Computed values

compound & space group & functional & result & experiment \\
\hline
RbInCrCl6 & C2 & HSE06 & magnitude of the largest Cr magnetic moment within atomic spheres 3.46 Bohr magnetons & - \\
MgCrF$_6$ & P312 & HSE06 & magnitude of the largest Cr magnetic moment within atomic spheres 1.64 Bohr magnetons & - \\
RhO2 & P42/mnm & HSE06 & magnitude of the largest Rh magnetic moment within atomic spheres 0.46 Bohr magnetons; magnitude of the largest O magnetic moment within atomic spheres 0.21 Bohr magnetons & - \\
Cr$_3$(PO$_4$)$_2$ & P$\bar{1}$ & HSE06 & magnitude of the largest Cr magnetic moment within atomic spheres 3.12 Bohr magnetons & - \\
BaMnNpO$_5$ & C2/c & HSE06 & magnitude of the largest Mn magnetic moment within atomic spheres 3.99 Bohr magnetons; magnitude of the largest Np magnetic moment within atomic spheres 1.18 Bohr magnetons & - \\
BaFe$_2$F$_8$ & C2 & HSE06 & magnitude of the largest Fe magnetic moment within atomic spheres 4.07 Bohr magnetons; magnitude of the largest F magnetic moment within atomic spheres 0.12 Bohr magnetons & - \\
Ag4ICl8 & C2/m & HSE06 & magnitude of the largest Ag magnetic moment within atomic spheres 0.21 Bohr magnetons; magnitude of the largest Cl magnetic moment within atomic spheres 0.14 Bohr magnetons & - \\
MgNiO$_2$ & P4/mmm & HSE06 & magnitude of the largest Ni magnetic moment within atomic spheres 1.67 Bohr magnetons & - \\
KCu$_2$MoCl$_8$ & P$\bar{1}$ & HSE06 & magnitude of the largest Mo magnetic moment within atomic spheres 1.37 Bohr magnetons; magnitude of the largest Cu magnetic moment within atomic spheres 0.35 Bohr magnetons & - \\
CaV$_2$O$_4$ & R3m & HSE06 & magnitude of the largest V magnetic moment within atomic spheres 1.53 Bohr magnetons & CaV2O4 (monoclinic distorted CaFe2O4-type, P21/c): ordered moment = 0.97 μB (single crystal, for V, 6 K, single-crystal neutron diffraction) \\
CdMn$_2$I$_6$ & C2/m & HSE06 & magnitude of the largest Mn magnetic moment within atomic spheres 4.51 Bohr magnetons & - \\
CsAgV$_2$Cl$_8$ & P$\bar{3}$ & HSE06 & magnitude of the largest V magnetic moment within atomic spheres 1.66 Bohr magnetons & - \\